First-principles data

- Cu2ZnGeS2Se2 (Fmm2): SOGGA11 formation energy -0.25 eV/atom
- scheelite-type CaMoO4 (I41/a), at 2 GPa: HSE06 theoretical band gap 5.03 eV; vs lab value: CaMoO4 (I41/a) at ambient pressure: band gap 4.76 eV (single crystal, optical absorption edge)
- La$_{2}$Sn$_{2}$O$_{7}$ (Fd$\bar{3}$m), +1.5% uniaxial strain along [110]: HSE06 theoretical smallest direct gap 4.373 eV, energy relative to the unstrained cell 2.050 meV/atom, uniaxial stress, positive in tension 3.277 GPa; vs lab value: unstrained La2Sn2O7 (cubic, Fd-3m): optical gap 3.93 eV (hydrothermal powder, 13 nm crystallites, from absorption edge, UV-vis diffuse reflectance)
- RhPtCuAl$_{3}$ (Pmm2): PBEsol+DMFT largest lasting moment of a d shell in the paramagnet 0.098 μB, largest instantaneous moment of a d shell 1.153 μB, mass enhancement of the quasiparticles 1.097
- TaNi$_{4}$Al$_{5}$ (P4/mmm), +1.5% biaxial strain in the (001) plane: HSE06 density of states within about 0.2 eV of the Fermi level 0.236 states/eV per atom
- PtCoAl (C2/m): MACE-MPA-0 (machine-learned potential) volume 13.4 Å³/atom
- La$_{2}$YO$_{2}$ (I4/mmm), +3.6% uniaxial strain along [100]: PBEsol density of states within about 0.2 eV of the Fermi level 1.529 states/eV per atom, energy relative to the unstrained cell 8.105 meV/atom, uniaxial stress, positive in tension 2.447 GPa
- CoNi$_{7}$ (Fm$\bar{3}$m): PBEsol+DMFT theoretical band gap 0.00 eV
- BaLaPt (P4/nmm): PET-MAD-S 1.6 (machine-learned potential) shear modulus (Hill average) 9.73 GPa, Young's modulus (Hill average) 26.91 GPa, elastic constant C11 53.15 GPa, elastic constant C12 22.81 GPa, elastic constant C13 34.71 GPa, elastic constant C33 60.25 GPa
- Cu2InAlSe4 (Aem2): WC theoretical band gap 0.00 eV
- InGaZnO4 (R3m): HSE06 theoretical band gap 3.01 eV; vs lab value: InGaZnO4 (R-3m): band gap 3.27 eV (powder, optical gap)
- Ba$_{3}$Mn$_{2}$FeO$_{9}$ (P3m1): PBEsol net magnetic moment 0.27 μB/atom
- TiCu$_{2}$Zn (P4/mmm): PBEsol density 7.654 g/cm³, mean distance to the nearest neighbour 2.568 Å, lattice constant a 2.740 Å, lattice constant c 6.943 Å, mean distance from the Ti site to its 12 nearest neighbours 2.694 Å
- Sn2Cd3SeTe4 (Cm): PET-MAD-S 1.6 (machine-learned potential) (remark: without LO-TO splitting) highest zone-center phonon frequency 192 cm-1
- Sr$_{4}$PSbICl (P1): r2SCAN mean electron effective mass 0.54 m_e
- CaCoS2O8 (C2/m), -0.5% uniaxial strain along [100]: PBEsol+DMFT largest lasting moment of a d shell in the paramagnet 2.885 μB, largest instantaneous moment of a d shell 2.905 μB
- Pb$_{4}$BiSbBr$_{2}$ (Cmmm): SevenNet-l3i5 (machine-learned potential) energy relative to the P2/m order 84.73 meV/atom
- CoNi2Zn (P4/mmm): LDA net magnetic moment 0.56 μB/atom
- FeMnCo2Ni8 (P-31m): r²SCAN-L net magnetic moment 1.20 μB/atom
- Ti$_{2}$Al$_{3}$Ru$_{3}$ (R$\bar{3}$m): r2SCAN bulk modulus 170 GPa
- Fe7Al2 (P-3m1): PBEsol lattice constant a 4.010 Å, lattice constant c 7.333 Å, density 7.235 g/cm³, mean distance to the nearest neighbour 2.394 Å
- NiIn$_{4}$Ag (P4/mmm): LDA density of states within about 0.2 eV of the Fermi level 0.418 states/eV per atom
- Ag2Al (Pmmn), -0.5% biaxial strain in the (001) plane: HSE06 theoretical band gap 0.00 eV
- CO$_{2}$ (Fm$\bar{3}$m): PBEsol density of states within about 0.2 eV of the Fermi level 0.659 states/eV per atom, mean Fermi velocity 4.039 10⁵ m/s